DFT results

At the DFT-PBEsol level, a (101)-oriented surface of Ag4 Pd1 Zn5 (P4/mmm) (12.1 Å thick) shows a computed band gap of 0.00 eV.
According to HSE12s, Mo4BSi (P4/mcc) has a computed band gap of 0.00 eV.
According to HSE03, NiAgAl2 (Fm-3m) has a computed band gap of 0.00 eV.
At the r2SCAN+SOC level, Al6 Fe1 Ga2 (P-62m) shows a computed band gap of 0.00 eV.
At the DFT-PBEsol level, a (11-20)-oriented surface of Mg1 S4 Te1 Zn4 (R3m) (7.9 Å thick) shows a computed band gap of 2.07 eV.
According to HISS, a (110) film of Cs2Ga2As2O (about 8 Å thick (on the ordered crystal's own axes), with K for the outermost Cs) has a computed band gap of 2.13 eV.
At the PBEsol+D3(BJ) level, a (001)-oriented surface of Ag1 Cs1 Se4 (P212121) (13.9 Å thick) shows a computed band gap of 1.19 eV. When bulk Ag1 Cs1 Se4 (P212121) is measured, the band gap is 1.63 eV (optical diffuse reflectance).
At the DFT-HSE06 level, Ba3SrCa4Sn4 (Pm) shows a computed band gap of 0.64 eV.
At the DFT-HSE06 level, Ag6 In1 Sr2 (P-3m1) shows a computed band gap of 0.00 eV.
According to HISS, a (010)-oriented surface of Cl1 F2 Ge1 Rb1 (P21/m) (9.0 Å thick) has a computed band gap of 5.18 eV.
At the TASK level, Cu3 Sr1 (R-3m) shows a computed band gap of 0.00 eV.
At the HISS level, Ti2Sn3S4Se6 (Cm) shows a computed band gap of 1.17 eV.
At the DFT-HSE06 level, a (001)-oriented surface of Ag2 S1 (P212121) (3.5 Å thick) shows a computed band gap of 1.24 eV. When bulk Ag2 S1 (P21/c) is measured, the band gap is 1.06 eV.
According to DFT-PBEsol, a (010)-oriented surface of Ge1 O2 (Cc) (13.4 Å thick) (remark: doubtful: the cells may differ in a second way, such as a distortion that only some of them made, so their differences needn't come from the stated change) has a computed band gap of 2.34 eV. As measured, bulk Ge1 O2 (rutile, P42/mnm) has a band gap of 4.68 eV (10 K, optical absorption).
According to MS-B86bl, a (11-20)-oriented surface of As2 Cs3 Na2 Rb1 (P3m1) (5.4 Å thick) has a computed band gap of 0.24 eV.
According to OFR2, Mn7P4 (P-6m2) has a computed band gap of 0.00 eV.